PBEsol gives tetragonal Pt2MnSc (space group I4/mmm) an atomic volume of 15.5 Å^3/atom.

MS-PBEl gives trigonal Al3RhTi2 (space group P3m1) an atomic volume of 16.1 Å^3/atom.

PET-MAD-S 1.6+D3(BJ) (machine-learned potential) predicts that monoclinic Si2STeSe2 (space group Cm) has an atomic volume of 29.4 Å^3/atom.

non-SCC DFTB (tight binding) gives monoclinic silicon(IV) oxide (space group Cc) (biaxial ε∥ = +1.6%, (010) plane) an atomic volume of 14.7 Å^3/atom. As measured, unstrained SiO2 (Cc) has a volume of 14.74 Å³/atom (diffraction).

GFN1-xTB (tight binding) gives orthorhombic GaInPAs (space group Pmm2) an atomic volume of 24.7 Å^3/atom.

PBEsol gives orthorhombic ZnRh2Nb (space group Immm) an atomic volume of 14.4 Å^3/atom.

PET-OMat-S (machine-learned potential) predicts that orthorhombic InCr2B2 (space group Cmmm) has an atomic volume of 10.9 Å^3/atom.

revTPSS gives tetragonal ScYS2 (space group P4/mmm) an atomic volume of 19.4 Å^3/atom.